Simulation summary

LaMg₄Zn₂ in Cmmm by r2SCAN, from the optical spectrum => ωp,intra 4.97 eV
Ti3Sn in Cmcm by r2SCAN+rVV10, from the optical spectrum => ωp,intra 1.83 eV
Ni6Zn2C in P4/mmm by r2SCAN, from the optical spectrum => ωp,intra 2.41 eV
perovskite strontium chromite by r2SCAN, from the optical spectrum => ωp,intra 2.55 eV
MgGa₂ in P6/mmm by r2SCAN, from the optical spectrum => ωp,intra 9.83 eV
ThSiTe in I4/mmm by r2SCAN, from the optical spectrum => ωp,intra 3.11 eV
CoTa₆C₃S₆ in C2/m by r2SCAN, from the optical spectrum => ωp,intra 3.29 eV
Zr3Bi2Sb in Cmcm by r2SCAN+rVV10, from the optical spectrum => ωp,intra 2.33 eV
Hf₂ZnN in Cmcm by r2SCAN, from the optical spectrum => ωp,intra 3.52 eV
LaBiSb in P4/nmm by r2SCAN+rVV10, from the optical spectrum => ωp,intra 4.38 eV
HoNiC₂ in Amm2 by r2SCAN, from the optical spectrum => ωp,intra 3.27 eV
Ti₆Sn₂O in I4/mmm by r2SCAN, from the optical spectrum => ωp,intra 1.88 eV
La₂Ni₃ZnSi₄ in P4̄m2 by r2SCAN, from the optical spectrum => ωp,intra 4.19 eV
Fe₅Co₄ in I4/mmm by r2SCAN, from the optical spectrum => ωp,intra 6.84 eV
ScFe₂ in Fd3̄m by r2SCAN, from the optical spectrum => ωp,intra 3.59 eV
NbN in Fm-3m by r2SCAN, from the optical spectrum => ωp,intra 10.01 eV [observed: NbN (Fm-3m): plasma energy = 9.15 eV (film, Drude-Lorentz fit to a published dielectric function)]